DFT results

ZrIrSi (space group P-62m) by DFT (r2SCAN) -> density 10.80 g/cm³, energy relative to competing phases 36 meV/atom, cohesive energy 6.99 eV atom⁻¹, density of states at the Fermi level 0.46 per eV per atom
BaSiO₃ (space group Pnma) by r²SCAN+rVV10 -> formation energy per atom -3.27 eV atom⁻¹ [expt.: BaSiO3 (P212121): formation enthalpy -1628 kJ/mol, or -3.375 eV/atom (298 K, calorimetry)]
BeB₂C₂ (space group Cc) by the RPA on the volume (on PBEsol's orbitals) -> V0 (RPA) 7.87 Å3/atom
ThTa₄C₅ (space group P6₃/mmc), NM calculation by DFT (r2SCAN) -> formation energy per atom -0.61 eV atom⁻¹
NiTa₂O₆ (space group P2₁/c) by r²SCAN+U -> formation energy per atom -2.78 eV atom⁻¹
KNaMnO₂ (space group Cccm) by DFT (r2SCAN) -> magnetization M 0.00 μB per atom
TiNi₄As₂ (space group P4₂/mnm) by DFT (r2SCAN) -> formation energy per atom -0.43 eV atom⁻¹
CrBO3 (space group C2/m) by DFT-PBE -> magnetization M 0.00 μB per atom
BaFeGe₂O₆ (space group C2/c), element: Fe by PET-OMat, harmonic, on a structure that the potential relaxed and DFT didn't -> wavenumber of the lowest-lying q = 0 optical phonon computed with an ML potential (negative for an unstable mode) -45 cm-1, highest Γ-point phonon frequency without LO-TO splitting (machine-learning potential) 764 cm-1, minimum phonon frequency over cell-doubling q-points with a machine-learned interatomic potential (negative values denote imaginary frequencies) -37 cm-1, wavenumber of the largest imaginary mode from a machine-learned force field (written as negative, 0 if absent) -45 cm-1, phonon ω_max (MLIP) 815 cm-1
Cs₃OI (space group Pm-3m) by r²SCAN+rVV10 -> density 4.62 g/cm³, energy relative to competing phases 72 meV/atom, cohesive energy 2.76 eV atom⁻¹
CaCu₂O₃ (space group Pmmn) by DFT (r2SCAN) -> largest site-resolved magnetic moment 0.51 μB, μ_0M_s 0.00 T, energy advantage of parallel spin alignment over the best alternative arrangement -115 meV per magnetic atom [expt.: ordered moment 0.2 μB (orthorhombic pseudo-ladder, single crystal, for Cu, neutron diffraction)]
Au₂V₂F₁₅ (space group P-1) by r²SCAN+U (remark: the magnetic order is undecided) -> magnetization M 0.00 μB per atom
ordered NbI₃.₅Cl₀.₅ (space group Cc) by r²SCAN+D4 -> magnetization M 0.00 μB per atom
SrMnSbAs (space group Pnma) by DFT (r2SCAN) -> density 5.45 g/cm³, cohesive energy 3.49 eV atom⁻¹, density of states at the Fermi level 0.021 per eV per atom
ThSiO₄ (space group I4₁/amd) by hybrid DFT (HSE06) -> calculated energy gap 6.92 eV
V₃S₄ (space group C2/m) by DFT-PBE -> density 4.31 g/cm³, energy relative to competing phases 15 meV/atom, cohesive energy 5.07 eV atom⁻¹, density of states at the Fermi level 0.38 per eV per atom